Calculated properties

crystal & space group & system & functional & remark & result & expt. \\
\hline
tetragonal RbMnCoAs2 & I-4m2 & - & r²SCAN & the magnetic order is undecided & net magnetic moment 0.22 μB/atom & - \\
farringtonite Mg3(PO4)2 & - & - & r²SCAN & - & bulk modulus 82 GPa & bulk modulus 81.6 GPa (chopinite (Mg-sarcopside), Mg3(PO4)2-II, powder, 300 K, synchrotron energy-dispersive XRD) \\
triclinic Cu2Ni4(TeO6)(TeO3)2 & P-1 & - & r2SCAN+U & - & volume 12.5 Å³/atom & - \\
Fe2(SO4)3 & R-3 & - & r2SCAN+rVV10 & - & density 3.08 g/cm³; energy above competing phases -167 meV/atom; cohesive energy 4.68 eV/atom & density 3.097 g/cm³ \\
Al13O20 & C2/m & interstitial He & r²SCAN & - & binding energy of one added He atom -0.45 eV; volume that one added He atom takes up 2.3 Å³; change of the cell's net moment with one He atom added 0.00 μB & - \\
tetragonal SiO2 & I41/amd & - & r²SCAN & - & bulk modulus 52 GPa & SiO2 (amorphous, fused silica): bulk modulus 36.9 GPa (Corning 7940) \\
Ni3Sb & Pm-3m & - & r²SCAN & - & volume 12.6 Å³/atom & Ni3Sb (Pmmn): volume 13.02 Å³/atom (diffraction) \\
cubic Ga4Si9P10Te3 & Pm-3 & - & r2SCAN+rVV10, with faces that a learned potential relaxed and DFT didn't & - & formation energy of a 5 nm particle, from slabs that a learned potential relaxed and DFT didn't -0.088 eV per atom & - \\
tetragonal Ba2YCu3O6 & - & - & r2SCAN+U & - & bulk modulus 107 GPa & bulk modulus 125 GPa (tetragonal, high-pressure X-ray diffraction) \\
orthorhombic PtAg2 & Cmcm & - & r2SCAN+rVV10 & - & shear modulus 45 GPa; Young's modulus 123 GPa & - \\
triclinic NaCa3CeV3O13 & P-1 & - & r2SCAN+U & - & formation energy -2.98 eV/atom & - \\
cubic ScTaC & F-43m & - & r²SCAN & - & formation energy -0.56 eV/atom & - \\
rhombohedral Li12Ge2S5 & R-3m & - & r²SCAN & - & calculated band gap 1.21 eV & - \\
Rb2PtGe2 & P-1 & (10-1) surface & r2SCAN+rVV10 & - & surface energy 0.38 J/m2 & - \\
monoclinic Mn5Co3B32 & P2/m & - & r²SCAN & - & formation energy -0.15 eV/atom & - \\
monoclinic Cs4Pr6OsI13 & C2/m & - & r2SCAN+rVV10 & - & volume 44.5 Å³/atom & - \\